Simulation summary

r2SCAN+D4 gives Al2SeSCl2 [Pm, #6] (ε_[010] = -2.4%, uniaxial) a volume of 24 Å³/atom.

SCAN gives RuNiCu [Imm2] (at 7.5 GPa) a volume of 11 Å³/atom.

revTPSS gives CdHg3Se3Te [Amm2] a volume of 31 Å³/atom.

PBEsol predicts that Ti5Co4Pt [P4/mmm] has a volume of 13 Å³/atom.

EAM (force field) predicts that cubic TiAl3 (ε_[110] = -2%, uniaxial) has a volume of 16 Å³/atom.

r2SCAN+D3(BJ) gives PtV2Te6 [C2/m] a volume of 25 Å³/atom.

LDA gives LaTaN2O [P3221] a volume of 13 Å³/atom.

PET-OMat-S (machine-learned potential) predicts that Mg4BC [P-3m1] (P-3m1 order with 100% unlike pairs) has a volume of 15 Å³/atom.

PBEsol predicts that Cd2AlIn3O8 [R-3m, #166] has a volume of 13 Å³/atom.

BLYP gives ZrAgGe [P4/nmm, #129] a volume of 20 Å³/atom.

r²SCAN predicts that Cs2NiF5 [P4/mmm, #123] has a volume of 21 Å³/atom.

SevenNet-0 (machine-learned potential) gives Mg2SnS4 [I-42m, #121] a volume of 26 Å³/atom.

GFN1-xTB (tight binding) gives HfSi5N8 [I-4, #82] ((001) biaxial strain, ε = +2%) a volume of 11 Å³/atom.

r2SCAN+D3(BJ) predicts that Ge2H4O2SSe [Pc, #7] (at 4 gigapascals) has a volume of 12 Å³/atom.

r²SCAN gives Co5Si [P-3m1] a volume of 11 Å³/atom.

PET-OMat-S (machine-learned potential) gives BaHfSe3 [P63/mmc, #194] a volume of 29 Å³/atom.

r2SCAN+D3(BJ) predicts that Y2ScIrGa3Sn2 [Amm2, #38] has a volume of 21 Å³/atom.

r²SCAN predicts that Hf5Cr2N3 [R-3m] has a volume of 15 Å³/atom.

PBEsol predicts that FeCo2PtN [P4/mmm, #123] (at 9 gigapascals) has a volume of 10 Å³/atom.

PBEsol gives Fr5BrClI3 [P-1, #2] (42% unlike-species pairs, P1 ordering) a volume of 53 Å³/atom.

HSE06+D3(BJ) gives C2H8ClNOGe [P-1, #2] a volume of 11 Å³/atom.

r2SCAN+rVV10 gives 3R-WS2 a volume of 18 Å³/atom. In experiments on it, the volume is 17.74 Å³/atom (diffraction).

HSE06+D3 predicts that C20H16Br2 [P-1] (+0.75% biaxial strain in the (001) plane) has a volume of 11 Å³/atom. In the lab, unstrained C20H16Br2 (P-1) shows a volume of 10.60 Å³/atom (133 K, diffraction).

PBEsol gives PuGa [Cmmm, #65] a volume of 20 Å³/atom.